First-principles data

With r2SCAN+rVV10, we obtain for two-layer pseudowollastonite (calcium metasilicate) a calculated largest Eg near the Fermi energy of 5.333 eV and a calculated E_LUMO − E_HOMO of 5.333 eV.
With GW (G0W0 from r2SCAN), we obtain for neutral V_C in Ag1 C1 N1 O1 [P21/m] (32 atoms/cell) (remark: doubtful) a calculated largest Eg near the Fermi energy of 2.188 eV.
Calculations on GaAl6BN8 [F-43m] with optPBE-vdW yield a calculated largest Eg near the Fermi energy of 3.421 eV and a calculated E_LUMO − E_HOMO of 3.421 eV.
With r2SCAN, we obtain for a neutral F vacancy in TlCrF6 [R-3] (32-atom cell) a calculated largest Eg near the Fermi energy of 0.701 eV and a calculated E_LUMO − E_HOMO of 0.567 eV.
With HSE06, we obtain for Cu_Ga in hexagonal gallium phosphide (sublattice concentration 1/18) a calculated largest Eg near the Fermi energy of 1.849 eV and a calculated E_LUMO − E_HOMO of 0.000 eV. In the lab, GaP (P63mc) shows a band gap of 2.19 eV (nanostructure, film, 10 K, photoluminescence excitation).
With r2SCAN+rVV10, we obtain for Au_Si in Bi2 O9 Si3 [P63/m] (sublattice concentration 1/6) a calculated largest Eg near the Fermi energy of 2.361 eV and a calculated E_LUMO − E_HOMO of 0.558 eV.
With CAM-B3LYP, we obtain for Ba3 O7 Sr4 [Immm] a calculated largest Eg near the Fermi energy of 7.048 eV and a calculated E_LUMO − E_HOMO of 7.048 eV.
With DD-r2SCANH, we obtain for C substituting for Ge (site 2 of 2) in SnGe2Si5 [Pmm2] (1 in 8) a calculated largest Eg near the Fermi energy of 0.490 eV and a calculated E_LUMO − E_HOMO of 0.490 eV.
Calculations on RbLiCrO4 [P63] with DD-r2SCANH yield a calculated largest Eg near the Fermi energy of 6.519 eV and a calculated E_LUMO − E_HOMO of 6.519 eV.
Calculations on Cu1 La3 S7 Sn1 [P63] with HLE17 yield a calculated largest Eg near the Fermi energy of 1.324 eV and a calculated E_LUMO − E_HOMO of 1.324 eV.
Calculations on Sn_Sb (site 2 of 2) in ordered Rb0.5K0.5SbS2 [C2] (sublattice concentration 1/8) with DD-r2SCANH (remark: doubtful) yield a calculated largest Eg near the Fermi energy of 1.929 eV.
With AM05, we obtain for Al6 As2 P3 Sb1 [Cm] a calculated largest Eg near the Fermi energy of 0.813 eV and a calculated E_LUMO − E_HOMO of 0.813 eV.